Simulation summary

AsBaP₂ [P1̄] by DFT-HSE06 -> cell volume per atom 25.8 A^3/atom
Cu₂Sb₃ (112̄0) surface [R3̄c], 14.0 Å film by HISS -> electron work function 4.77 eV
GdMn₂Si₂ (100) surface [I4/mmm], 3.9 Å film by DFT-r2SCAN -> electron work function 4.02 eV
Al₅Ni₂Ta [I4/mmm] by r²SCAN+rVV10+SOC -> electronic DOS in a window of about ±0.4 eV centered on the Fermi energy 0.288 states/eV per atom
Rh₃Ti₂ [I4/mmm] by DFT-r2SCAN -> unit-cell parameter a 3.115 Å, c 15.12 Å, crystallographic density D_x 9.161 g cm⁻³, nearest-neighbor distance averaged over all atoms 2.560 Å, min. internuclear distance 2.517 Å
O₇Ti₂V₂ [C2/m] by DFT-HSE06 -> calculated energy band gap 2.66 eV
In₇Te₁₀ [R32], Fe_In (site 1 of 3), 1 in 14 by PBE0 -> calculated ε(lowest unoccupied) − ε(highest occupied) 1.259 eV, net spin magnetic moment per cell 5 μB, largest local magnetic moment (spin contribution) 3.687 μB
Ir₅V₄W (110) surface [P4/mmm], 7.7 Å film by DFT-HSE06 (remark: doubtful: it includes the strain energy of another functional's geometry) -> surface energy per unit area 3.46 J/m^2
ramsdellite O₂Ti (100) surface [Pnma], 14.1 Å film by DFT-r2SCAN -> surface energy per unit area 0.68 J/m^2 [measured: O2Ti (rutile, P42/mnm): mean surface energy 2.2 J/m² (anhydrous surface)]
AsPd₄Sn₃Sr₂ [P4̄m2], Au_Pd (site 3 of 3), 1 in 16 by DFT-HSE06 (remark: doubtful: it includes the strain energy of another functional's geometry) -> substitution energy 0.70 eV
MoN [P3m1], La_Mo, 1 in 18 by DFT-r2SCAN -> substitution energy 0.79 eV
Ni₆P₄Sc [P6̄m2], neutral Hᵢ, 33-atom cell by DFT-HSE06 -> electronic DOS in a window of about ±0.4 eV centered on the Fermi energy 0.297 states/eV per atom
Br₆Ca₂Pb, ultrathin sheet by DFT-r2SCAN -> ionization energy 7.36 eV
BaGa₃Mg (100) surface [I4̄m2], 9.0 Å film by DFT-r2SCAN -> electronic DOS in a window of about ±0.2 eV centered on the Fermi energy 0.424 states/eV per atom
Au₃Cu₅Sn₈ [P3̄m1] by DFT-PBEsol -> electronic DOS in a window of about ±0.4 eV centered on the Fermi energy 0.339 states/eV per atom
Ag2BrI [P63mc], sheet, 3 layers by DFT (LDA) (remark: doubtful) -> electron affinity (EA) 5.46 eV
Cl₆InTiTl₂ [R3̄], I_Cl, 1 in 18 by DFT-HSE06 (remark: doubtful) -> calculated maximum gap around the Fermi energy 2.546 eV
Cd₂Te₃Zn [C2] by PET-MAD-S 1.6 (machine-learned potential) -> formation energy -0.58 eV atom⁻¹
Cu₂Mg₄Zn [R3̄m] by DFT-r2SCAN -> unit-cell parameter a 4.475 Å, c 21.19 Å, crystallographic density D_x 3.928 g cm⁻³, nearest-neighbor distance averaged over all atoms 2.670 Å, min. internuclear distance 2.639 Å
ordered V₆Mo₀.₅W₀.₅Mn [I4/mmm] by PET-OMat-S (machine-learned potential) -> transverse elastic wave velocity in the polycrystal 2.034 km s⁻¹, Debye temperature Θ_D from the average sound velocity 290.1 K
GaNi₂Ti (110) surface [P4/mmm], 4.3 Å film by HSE12+SOC (remark: doubtful: it includes the strain energy of another functional's geometry) -> surface energy per unit area 1.47 J/m^2
monoclinic CoGeO₃ by DFT-r2SCAN (remark: doubtful: the cell isn't fully relaxed) -> cell volume per atom 11.0 A^3/atom [measured: volume 11.11 Å³/atom (diffraction)]
CaGe₃S₄ [Pm], neutral Hᵢ, 32-atom cell, from the pure elements by DFT-HSE06 (remark: doubtful: it includes the strain energy of another functional's geometry) -> ΔE_f 1.23 eV
Cr₃W, (110) slab, about 8 Å thick, with Mo for the outermost Cr by HSE12 -> calculated energy band gap 0.00 eV